DFT results

Calculations on ordered BaTe$_{0.5}$S$_{0.5}$ [P4/mmm, No. 123] with DFT-r2SCAN yield a volume of 38.9 Å³/atom.

Calculations on PbSi$_3$Ge$_4$ [R3m, No. 160] with PET-OMAD-S (machine-learned potential) yield a volume of 23.5 Å³/atom.

With DFT (LDA), we obtain for Sc$_2$B [P$\bar{3}$m1, No. 164] (remark: without LO-TO splitting) a top optical phonon of 506 cm-1.

Calculations on La$_2$AgCd$_3$ [P$\bar{6}$m2, No. 187] (at 1.5 GPa) with DFT-PBEsol yield a density of states within about 0.2 eV of the Fermi level of 0.693 states/eV per atom.

Calculations on ordered W$_{0.25}$Mo$_{0.75}$ [Immm, No. 71] (on the lattice of TiMo3) with DFT-HSE06 yield a theoretical band gap of 0.00 eV.

With DFT-PBEsol, we obtain for LaSbO$_3$ [R3m, No. 160] an elastic constant C13 of 36.47 GPa, an elastic constant C33 of 34.70 GPa, an elastic constant C44 of 11.51 GPa, a Poisson's ratio (Hill average) of 0.373, a longitudinal speed of sound in a polycrystal of 3.711 km/s and a transverse speed of sound in a polycrystal of 1.669 km/s.

In the lab, MnTe (P63/mmc) shows a volume of 25.20 Å³/atom (diffraction). Calculations on manganese telluride [I$\bar{4}$m2, No. 119] with DFT (LDA) yield a volume of 28.5 Å³/atom.

With r2SCAN+D4, we obtain for LiSrCuCl$_6$ [P312, No. 149] a volume of 23.7 Å³/atom.

Calculations on Sr2CdP2 [P3m1] with DFT-r2SCAN yield a lowest optical phonon at the zone centre (negative if imaginary) of 64.29 cm⁻¹.

Calculations on Be$_2$Al$_2$Si$_2$P$_5$N [P1, No. 1] with DFT-r2SCAN (remark: without LO-TO splitting) yield a top optical phonon of 672 cm-1.

With PBEsol+D3(BJ), we obtain for yttrium fluoroselenide [P6$_3$mc, No. 186] (remark: without LO-TO splitting) a top optical phonon of 303 cm-1.

With DFT-r2SCAN, we obtain for Pb$_3$Zn$_2$S$_2$Te$_3$ [Cm, No. 8] a shear modulus (Hill average) of 10.94 GPa, a Young's modulus (Hill average) of 28.35 GPa, a Poisson's ratio (Hill average) of 0.296, a longitudinal speed of sound in a polycrystal of 2.437 km/s, a transverse speed of sound in a polycrystal of 1.313 km/s and an elastic Debye temperature of 138.4 K.